{"compound": "Mn₂V₄Si₅", "space_group": "#72", "method": "DFT (PBE)", "cell volume per atom [Å^3/atom]": 13}
{"compound": "monoclinic cesium bisulfate", "system": "-1% biaxial strain in the (100) plane", "method": "PBE+D3(BJ)", "cell volume per atom [Å^3/atom]": 16, "expt.": "unstrained CsHSO4 (P21/c): volume = 16.34 Å³/atom (diffraction)"}
{"compound": "ilmenite-type ZnSnO3", "space_group": "R-3", "system": "+0.5% biaxial strain in the (0001) plane", "method": "rigid-ion Morse (force field)", "cell volume per atom [Å^3/atom]": 11}
{"compound": "HfTi₂N₃", "space_group": "#164", "method": "DFT (PBE)", "cell volume per atom [Å^3/atom]": 10}
{"compound": "PtSi (platinum silicide)", "space_group": "#62", "system": "at 12 GPa", "method": "DFT (PBEsol)", "cell volume per atom [Å^3/atom]": 14, "expt.": "PtSi (Pnma) at ambient pressure: volume = 14.79 Å³/atom (diffraction)"}
{"compound": "cubic lithium bismuthide", "method": "PET-OMat-S (machine-learned potential)", "cell volume per atom [Å^3/atom]": 19}
{"compound": "ScGaO₃", "space_group": "#12", "method": "DFT (PBE)", "cell volume per atom [Å^3/atom]": 12}
{"compound": "SiO₂ (silica)", "space_group": "#141", "method": "MACE-MPA-0 (machine-learned potential)", "cell volume per atom [Å^3/atom]": 9, "expt.": "SiO2 (P3221): volume = 12.54 Å³/atom (diffraction)"}
{"compound": "NaLa2FeO6", "space_group": "R-3", "system": "+1% biaxial strain in the (11-20) plane", "method": "SevenNet-0 (machine-learned potential)", "cell volume per atom [Å^3/atom]": 13}
{"compound": "Ag₂ZnO₂", "space_group": "#14", "system": "-2% biaxial strain in the (100) plane", "method": "DFT (PBE)", "cell volume per atom [Å^3/atom]": 15}
{"compound": "LaScO₃ (lanthanum scandate)", "space_group": "#140", "method": "DFT (PBE)", "cell volume per atom [Å^3/atom]": 13, "expt.": "LaScO3 (Pnma): volume = 13.31 Å³/atom (diffraction)"}
{"compound": "CoPtNi2Si4", "space_group": "Pm", "system": "+1.2% biaxial strain in the (001) plane", "method": "GFN1-xTB (tight binding)", "remark": "doubtful: it relaxed to a cell whose proportions differ from the given one's by over 8%", "cell volume per atom [Å^3/atom]": 14}
{"compound": "MgNiC", "space_group": "P6222", "method": "DFT (PBE)", "cell volume per atom [Å^3/atom]": 11}
{"compound": "Sn₂S₃Te", "space_group": "#5", "system": "at 1.5 GPa", "method": "PBE+D3(BJ)", "cell volume per atom [Å^3/atom]": 27}
{"compound": "B2 TiRu", "method": "DFT (PBE)", "cell volume per atom [Å^3/atom]": 15, "expt.": "volume = 14.47 Å³/atom (diffraction)"}
{"compound": "Pb₃SSe₂", "space_group": "#71", "method": "r2SCAN meta-GGA", "cell volume per atom [Å^3/atom]": 29}
{"compound": "Sn₄Ge₄Se₇Te", "space_group": "#6", "system": "+1% uniaxial strain along [100]", "method": "rVV10", "cell volume per atom [Å^3/atom]": 28}
{"compound": "Ca₃Sc₂Mn₁₇Ge₈", "space_group": "#38", "method": "DFT (PBE)", "cell volume per atom [Å^3/atom]": 16}
{"compound": "TaTeF₂", "space_group": "#123", "method": "r2SCAN+rVV10", "cell volume per atom [Å^3/atom]": 22}
{"compound": "Co₂ZrSi₂", "space_group": "#139", "system": "+3% uniaxial strain along [001]", "method": "PET-OMAD-S (machine-learned potential)", "cell volume per atom [Å^3/atom]": 13}
{"compound": "SiC (silicon carbide)", "space_group": "#187", "method": "r2SCAN meta-GGA", "cell volume per atom [Å^3/atom]": 9, "expt.": "SiC (R3m): volume = 10.34 Å³/atom (diffraction)"}
{"compound": "AlBN2", "space_group": "P-6m2", "method": "DFT-LDA", "cell volume per atom [Å^3/atom]": 12}
{"compound": "MgSnN₂ (magnesium tin nitride)", "space_group": "#156", "method": "PET-OMat-S (machine-learned potential)", "cell volume per atom [Å^3/atom]": 14}
{"compound": "TaSiC₂", "space_group": "#6", "method": "DFT-LDA", "cell volume per atom [Å^3/atom]": 12}